Simulation summary

## cubic CeO2
TM results
volume: 13.4 Å³/atom
experiment: volume 13.18 Å³/atom (298 K, diffraction)

## ZrMnZn3Hg [R3m, #160]
HSE06 results
remark: doubtful: it includes the strain energy of another functional's geometry
formation energy: 0.01 eV/atom

## Mn2FeIr2CoAlGa [P-4m2, #115], 2/2 SL
HSE06 results
remark: doubtful: the cell's symmetry or starting geometry may have kept it from a lower structure
formation energy: -0.49 eV/atom

## Ba2BiSbO6 [C2/m], 1 + 1 superlattice
HSE06 results
mean distance from Bi to its 6 nearest neighbours: 2.317 Å
mean distance from Sb to its 6 nearest neighbours: 1.999 Å

## Rb2Sn2AsBi [P3m1, #156]
HSE06 results
formation energy: -0.33 eV/atom

## L12 TiPd3
PBEsol results
volume: 14.4 Å³/atom
experiment: volume 13.94 Å³/atom (diffraction)

## Mo2Ni3Pt3 [R-3m, #166], 2/2 SL
EAM (force field) results
volume: 13.7 Å³/atom

## La2AgPb [Fm-3m]
r²SCAN results
remark: doubtful: the average over energy may be far from the value at the Fermi level itself, and can even change the other way
density of states within about 0.4 eV of the Fermi level: 0.833 states/eV per atom

## AmOBr [P4/nmm, #129]
r²SCAN results
largest spin moment on one atom: 6.019 μB

## ZrTiMn2Co2Ga2 [P-4m2], 1 + 1 superlattice
PBEsol results
density: 8.150 g/cm³
mean distance to the nearest neighbour: 2.538 Å
lattice constant a: 4.174 Å
lattice constant c: 5.920 Å
mean distance from Ti to its 8 nearest neighbours: 2.520 Å
mean distance from Zr to its 8 nearest neighbours: 2.598 Å

## Sc2AuCd [P4/mmm, #123]
SevenNet-l3i5 (machine-learned potential) results
formation energy: -0.56 eV/atom

## A15 Nb3Al
OFR2 results
density of states within about 0.4 eV of the Fermi level: 1.268 states/eV per atom